Calculated properties

| Crystal | Space group | Case | Theory | Remark | Result | observed |
|---|---|---|---|---|---|---|
| MoNi6Al | P4/mmm, No. 123 | - | EAM (force field) | - | bulk modulus B0 130 GPa | - |
| Mo4WRu3 | P4/mmm, No. 123 | - | DFT-PBEsol | - | volume 14.8 Å³ per atom | - |
| alpha-CF4 | C2/c | at 2 GPa | DD-r2SCANH | - | calculated bandgap energy 17.33 eV | - |
| ordered Cd0.5Zn0.5O | Pmn2_1, No. 31 | - | DFT-PBEsol | - | volume 13.7 Å³ per atom | - |
| ScNiC2 | Amm2 | - | DFT-r2SCAN | - | volume 10.6 Å³ per atom | - |
| W2CuNi | P4/mmm, No. 123 | - | DFT-r2SCAN | - | calculated density 15.19 g/cm3; avg. NN distance rNN 2.663 Å; length of lattice vector a 3.766 Å; unit-cell parameter c 3.776 Å; mean distance between the copper site and the 12 closest atoms 2.666 Å | - |
| zirconium germanate | Cmmm, No. 65 | -1.5% biaxial strain in the (010) plane | mBEEF | - | volume 10.8 Å³ per atom | unstrained ZrGeO4 (I41/a): volume 10.41 Å³/atom (diffraction) |
| Al2PBi | Pmc2_1, No. 26 | - | DFT-PBEsol | - | Voigt–Reuss–Hill shear modulus 30.18 GPa; E_VRH 77.78 GPa; Poisson's ratio νH in the Hill approximation 0.288; polycrystalline longitudinal sound velocity 4.605 km/s; polycrystalline transverse sound velocity 2.511 km/s | - |
| ordered Cd0.5Mg0.5S0.75Se0.25 | Pmm2, No. 25 | at 1 GPa | DFT-PBEsol | without LO-TO splitting | highest phonon wavenumber at q = 0 (without LO–TO splitting) 371 1/cm | - |
| CoPdNi2 | R3m, No. 160 | - | DFT-r2SCAN | - | volume 11.9 Å³ per atom | - |
| TaNb5N3 | Cm | - | PET-OMat-S (machine-learned potential) | - | enthalpy of formation -0.89 eV per atom | - |
| CaPdTe | P-6m2, No. 187 | on the lattice of SrPdTe | DFT-PBEsol | - | in-plane ρλ product 51.19 10⁻¹⁶ Ω m²; ρλ product along [001] 40.63 10⁻¹⁶ Ω m² | - |
| VNiIrPt | Pmmm, No. 47 | - | WC | - | calculated bandgap energy 0.00 eV | - |
| FePt2 | Immm, No. 71 | - | SCAN | - | near-Fermi-level density of states (DOS, window half-width ≈ 0.2 eV) 0.610 states/eV per atom; Fermi-surface average of vF 4.994 10⁵ m/s; spin polarization ratio near the Fermi energy -16.47 %; maximum local spin moment 3.348 μ_B | - |
| Mg2Pt3As | R-3m, No. 166 | - | SevenNet-0 (machine-learned potential) | - | Voigt–Reuss–Hill shear modulus 20.58 GPa; E_VRH 58.75 GPa; elastic stiffness constant C11 171.5 GPa; elastic stiffness constant C12 114.9 GPa; elastic stiffness constant C13 106.1 GPa; elastic stiffness constant C33 221.1 GPa | - |
| MgTiTa | P4/nmm, No. 129 | - | TPSS | - | near-Fermi-level density of states (DOS, window half-width ≈ 0.2 eV) 0.932 states/eV per atom | - |